DFT results

Cr1 O2 Sb2 Te3 [I4/mmm] / AM05 / net magnetic moment: 0.36 μB per atom
Cr1 F6 Zn1 [R-3], -2.4% uniaxial strain along [0001] / PBEsol+SOC / net magnetic moment: 0.25 μB per atom
Ga2 Mn1 Se4 [I-4] / vdW-DF2 / net magnetic moment: 0.71 μB per atom
MnAu2 [I4/mmm] / r2SCAN+SOC / net magnetic moment: 1.40 μB per atom [measured: saturation moment per atom = 1.16 μB (in a saturating field, field-induced ferromagnetic state, above 20 kOe)]
Fe1 Mn1 Pt1 [Imm2], on the lattice of MnFeNi / PBEsol (remark: doubtful) / net magnetic moment: 0.09 μB per atom
Ni2NbPO7 [Cm] / r2SCAN+rVV10 (remark: not the ground state) / net magnetic moment: 0.36 μB per atom
Bi2 Cu1 Mn1 O6 [C2/m] / HSE06 (remark: not the ground state) / net magnetic moment: 0.40 μB per atom
Ba2 Mn1 O6 Ti1 [Fm-3m], on the lattice of Ba2ZrMnO6 / PBEsol+U / net magnetic moment: 0.30 μB per atom
Cs1 F6 Os1 [R-3], +3% uniaxial strain along [1-100] / GAM (remark: doubtful) / net magnetic moment: 0.38 μB per atom
Al3 Mn1 Rh2 [P4/mmm], +0.75% biaxial strain in the (001) plane / revTPSS / net magnetic moment: 0.38 μB per atom
VSe2 [P63mc] / HSE06+D3(BJ) / net magnetic moment: 0.34 μB per atom
CoPbF6 [R-3] / PBEsol / net magnetic moment: 0.42 μB per atom
Ga2 Gd1 Ir2 [I4/mmm], -1% uniaxial strain along [001] / PBEsol+SOC / net magnetic moment: 1.41 μB per atom
rutile MoO<sub>2</sub> / LDA / net magnetic moment: 0.48 μB per atom
Cr1 Mn1 S6 Ta1 [Cm] / r2SCAN+rVV10 / net magnetic moment: 0.67 μB per atom
Rh1 V1 [Pm-3m] / HSE06 / net magnetic moment: 1.03 μB per atom
Te2 V1 [P-3m1] / r2SCAN+SOC (remark: doubtful: the cells may be in different spin or electronic states, so their differences needn't come from the stated change) / net magnetic moment: 0.44 μB per atom
Fe1 Pt4 Rh1 [Amm2] / r2SCAN / net magnetic moment: 1.02 μB per atom
Cu1 F6 Li1 Sr1 [P312], +2.25% uniaxial strain along [1-100] / LDA / net magnetic moment: 0.22 μB per atom
Co1 Ga1 Ni2 [P4/mmm], -3% uniaxial strain along [001] / HSE06 / net magnetic moment: 0.86 μB per atom
D019 Fe<sub>3</sub>Sn [P6<sub>3</sub>/mmc], +2.4% biaxial strain in the (0001) plane / SCAN+rVV10 / net magnetic moment: 1.99 μB per atom [measured: Fe3Sn (P63/mmc): net moment = 1.7 μB/atom (at 2 K, by SQUID magnetometry, on a single crystal)]
F6 Fe1 Pb1 [R-3] / PBEsol / net magnetic moment: 0.50 μB per atom
Fe3 Mg1 Sn2 [P6/mmm] / PBEsol / net magnetic moment: 0.89 μB per atom
Mn1 Pb1 Y1 [P6<sub>3</sub>/mmc] / rev-vdW-DF2 / net magnetic moment: 1.09 μB per atom